How well do first-principles methods describe C4H11NO2 (P21/c)?

Volume. Calculations give 7.4 Å³/atom with r2SCAN+rVV10, 7.603 Å³/atom with rVV10, 7.514 Å³/atom with HSE06+D3(BJ), 7.493 Å³/atom with r2SCAN+D3(BJ) and 7.301 Å³/atom with CHGNet 0.3.0+D3(BJ) (machine-learned potential). Measurements give 7.95 Å³/atom (200 K, diffraction).